DFT results

rigid-ion Morse (force field) gives Sn$_{2}$GeSiO$_{8}$ (space group #35) (biaxially strained by +1% in the (001) plane) a volume of 10.5 Å³/atom.

SevenNet-0 (machine-learned potential) predicts that Ta2W3 (space group Fmmm) (+1.2% biaxial strain in the (010) plane) has a volume of 17.0 Å³/atom.

PBE gives pyrite-type TiO$_{2}$ (space group #205) (at 8 GPa) a volume of 9.5 Å³/atom. In experiments on TiO2 (P42/mnm) at ambient pressure, the volume is 10.39 Å³/atom (diffraction).

r2SCAN+rVV10 gives CoCu (space group P-6m2) a volume of 11.2 Å³/atom.

PBE gives VHfSi$_{2}$ (space group #47) a volume of 15.3 Å³/atom.

Stillinger-Weber (force field) predicts that cinnabar-type CdTe (space group #152) (biaxially strained by -0.75% in the (0001) plane) has a volume of 32.2 Å³/atom. In the lab, unstrained CdTe (F-43m) shows a volume of 34.01 Å³/atom (diffraction).

revTPSS gives rock-salt ZrN (space group Fm-3m) a volume of 12.0 Å³/atom. Experimentally, it has a volume of 11.99 Å³/atom (diffraction).

PBEsol gives Al$_{2}$GaInO$_{6}$ (space group #8) (biaxially strained by +1.5% in the (100) plane) a volume of 11.1 Å³/atom.

PET-OMat-S (machine-learned potential) predicts that AlGa$_{2}$N$_{3}$ (space group #44) (+1% axial strain in the [010] direction) has a volume of 11.4 Å³/atom.

PBE predicts that PdPtSi$_{2}$ (space group #31) has a volume of 15.4 Å³/atom.

PBEsol gives La$_{2}$O$_{3}$ (space group #191) (starting from the P$\bar{6}$2m structure) a volume of 22.4 Å³/atom. In experiments on La2O3 (Ia-3), the volume is 18.62 Å³/atom (diffraction).

LDA predicts that CO$_{2}$ (space group #180) has a volume of 7.9 Å³/atom. In the lab, CO2 (Pa-3) shows a volume of 14.82 Å³/atom (150 K, diffraction).